Simulation summary

Ca2Sn2Ge3O12 (I4_1/acd) by r2SCANh → volume 13 Å³ per atom
CsCuCdTe2 (I-4m2) by DFT (r2SCAN) → volume 33 Å³ per atom
K3VAs2 (Ibam) by DFT (r2SCAN) → volume 31 Å³ per atom
MnCrTi2O6 (P1) by r2SCAN+U → volume 11 Å³ per atom
Fe3Ge2Sb (P6/mmm) by DFT (r2SCAN) → volume 16 Å³ per atom
Mg(O2)2 (I4/mmm) by r2SCAN+rVV10 → volume 10 Å³ per atom
LiMgGaF6 (P-31c) by DFT (r2SCAN) → volume 10 Å³ per atom
VMn (Pm-3m), non-spin-polarized by DFT (r2SCAN) → volume 12 Å³ per atom [experiment: VMn (Pm-3m): volume 12.19 Å³/atom (diffraction)]
V2F5 (C2/c) by r2SCAN+rVV10 → volume 12 Å³ per atom
Na2O2 (Pa-3) by DFT (r2SCAN) → volume 13 Å³ per atom [experiment: Na2O2 (P-62m): volume 12.48 Å³/atom (diffraction)]
LiFe3O5 (P2_1) by r2SCAN+U → volume 14 Å³ per atom
BaIn3S5Cl (P1) by r2SCAN+rVV10 → volume 26 Å³ per atom